* CsYZnSe₃ in Cmcm, orthorhombic: revPBE energy of formation -1.40 eV/atom
* LuPd₃ in Pm3̄m, cubic: PBE+D3 lattice constant a 4.032 Å; vs experimental value: a = 4.029 Å (diffraction)
* TiNiSb in F-43m: r²SCAN+D4 (remark: in its own antiferromagnetic order) net moment 0.00 μB/atom
* ScPd in Pm3̄m, cubic: BEEF-vdW energy of formation -0.88 eV/atom; vs experimental value: formation enthalpy = -179 kJ/mol
* Sr2CdGe2OS6 in P-421m: RPBE energy of formation -1.18 eV/atom
* USi₂ (uranium disilicide) in I4₁/amd, tetragonal: B3LYP lattice constant a 3.990 Å, lattice constant c 15.052 Å; vs experimental value: a = 3.98 Å (X-ray diffraction)
* HgCl in I4/mmm: HSE06, corrected for spin-orbit coupling energy of formation -0.67 eV/atom; vs experimental value: formation enthalpy = -132.6 kJ/mol (tetragonal, 298 K)
* KV4O10 in Cmcm: SCAN volume 13.1 Å³/atom; vs experimental value: volume = 13.26 Å³/atom (diffraction)
* TlAgTe2 in I-4m2: HSEsol calculated band gap 0.00 eV; vs experimental value: TlAgTe2 (phase not stated): band gap = 0.6 eV
* RbPb₂Br₅ in I4/mcm, tetragonal: revPBE+D3 lattice constant a 8.447 Å, lattice constant c 14.461 Å; vs experimental value: a = 8.445, c = 14.593 Å (tetragonal (NH4)Pb2Br5 type, 300 K, synchrotron X-ray powder diffraction)
* B2 NiGa in Pm-3m: LDA volume 11.5 Å³/atom; vs experimental value: volume = 12.09 Å³/atom (diffraction)
* GaMo₄S₈ in F4̄3m, cubic: PBE0 volume 17.8 Å³/atom; vs experimental value: volume = 17.77 Å³/atom (diffraction)